Calculated properties

According to r2SCAN+SOC, MoTaNbAl9 (space group Fmm2) has a formation energy of -0.39 eV atom⁻¹.
According to r²SCAN, orthorhombic La2Sc (space group Cmcm, orthorhombic) has a cell volume per atom of 33.2 Å³/atom.
At the r²SCAN level, Re2STe3 (space group P-3m1) shows an average DOS within approximately ±0.4 eV of the Fermi level of 0.791 states/eV per atom.
According to WC, B2 NiMn (space group Pm-3m, cubic) (+1.5% uniaxial strain along [111]) has an average DOS within approximately ±0.2 eV of the Fermi level of 0.784 states/eV per atom, a mean magnitude of the group velocity on the Fermi surface of 3.242 10⁵ m/s, a near-EF spin polarization of -61.64 % and a maximum local spin moment of 3.486 μ_B.
At the PET-MAD-S 1.6+D3(BJ) (machine-learned potential) level, cubic Ca2AgSb (space group Fm-3m, cubic) shows an incompressibility of 42 GPa.
According to LDA, monoclinic ordered InSbSe0.5S0.5Te2 (space group Cm, monoclinic) has an energy relative to the composition-weighted average of InSbSeTe2 and InSbSTe2 in their C2/m forms of 3.794 meV/atom.
At the optPBE-vdW level, delta-Ni2Al3 (remark: without LO-TO splitting) shows a highest optical phonon frequency at Γ of 361 cm^-1.
At the PBEsol level, tetragonal NiAu4Li (space group P4/mmm, tetragonal) shows an average DOS within approximately ±0.2 eV of the Fermi level of 0.477 states/eV per atom.
At the PBEsol level, hexagonal Ti4CdC2P (space group P-6m2, hexagonal) shows a cell volume per atom of 13.4 Å³/atom.
At the HSE06 level, tetragonal CaPtSn (space group P4/nmm, tetragonal) shows an average DOS within approximately ±0.2 eV of the Fermi level of 0.451 states/eV per atom.
According to HSE06, MgMnO3 (space group R-3) (remark: not the ground state) has a maximum local spin moment of 2.755 μ_B. Experimentally, it has an ordered moment of 2.527 μB (for Mn, 3 K, powder neutron diffraction).
At the rVV10 level, monoclinic In2PbCl2Br2 (space group C2/m, monoclinic) shows a harmonic average of the effective mass of holes over crystal directions of 0.718 m₀, a shear modulus (VRH average) of 4.68 GPa, an E_Hill of 13.05 GPa, a polycrystalline Poisson's ratio ν (Hill average) of 0.395 and an isotropic aggregate VP of 2.389 km s⁻¹.
According to MACE-MPA-0 (machine-learned potential), rhombohedral MgBiO3 (space group R-3, rhombohedral) (+1% biaxial strain in the (10-10) plane) has a cell volume per atom of 14.1 Å³/atom.
According to DSH, monoclinic ordered Na0.2K0.4Rb0.4F (space group C2/m, monoclinic) has a calculated minimum vertical band gap of 12.12 eV.
At the HSE06 level, CsKLi2O2 (space group Cm) (remark: without LO-TO splitting) shows a highest optical phonon frequency at Γ of 662 cm^-1.
According to PBEsol, rhombohedral ordered In0.75Al0.25Sb0.5As0.5 (space group R3m, rhombohedral) (+2.4% biaxial strain in the (0001) plane) has a min. optical phonon freq. at Γ (imag. as negative) of 28.85 cm^-1.
At the PBEsol level, hexagonal LaCuSi (space group P-6m2, hexagonal) (on the lattice of LaZnSi) shows a directionally averaged resistivity–mean free path product of 20.80 10⁻¹⁶ Ω m², an ab-plane ρ × λ of 17.92 10⁻¹⁶ Ω m² and a ρλ product along [001] of 30.61 10⁻¹⁶ Ω m².
According to r2SCAN+D3(BJ)-ATM, monoclinic strontium trisulfide (space group Pc, monoclinic) has a harmonic average of the effective mass of holes over crystal directions of 0.950 m₀.
At the HSE06 level, cubic FrCsPb2F6 (space group Fm-3m, cubic) (-0.8% biaxial strain in the (111) plane) (remark: without LO-TO splitting) shows a highest optical phonon frequency at Γ of 417 cm^-1.
At the PET-OMAD-S (machine-learned potential) level, MgZr3N (space group Pm-3m) shows an isotropic aggregate VP of 5.892 km s⁻¹, a polycrystalline shear wave velocity of 3.160 km s⁻¹ and a θD from the mean sound velocity of 401.6 K.
According to HISS+SOC, cubic ScHfRuNi (space group F-43m, cubic) has a cell volume per atom of 16.1 Å³/atom.
According to PBEsol, CuInSe2 (space group P3m1) (remark: doubtful: two programs disagree under PBEsol) has a c-axis phonon thermal conductivity κph at T = 300 K of 3.281 W/(m·K). Measurements on CuInSe2 (chalcopyrite, I-42d) find a thermal conductivity of 0.086 W/(cm K).
According to PET-OMat-S (machine-learned potential), Hf2AgNi3Al2 (space group P-4m2) has a min. optical phonon freq. at Γ (imag. as negative) of 35.99 cm^-1.
According to LDA, rhombohedral tellurium disulfide (space group R-3m, rhombohedral) (+1.2% uniaxial strain along [11-20]) (remark: doubtful: the gap is so narrow that the bands may be crossed or inverted) has a calculated bandgap of 0.11 eV.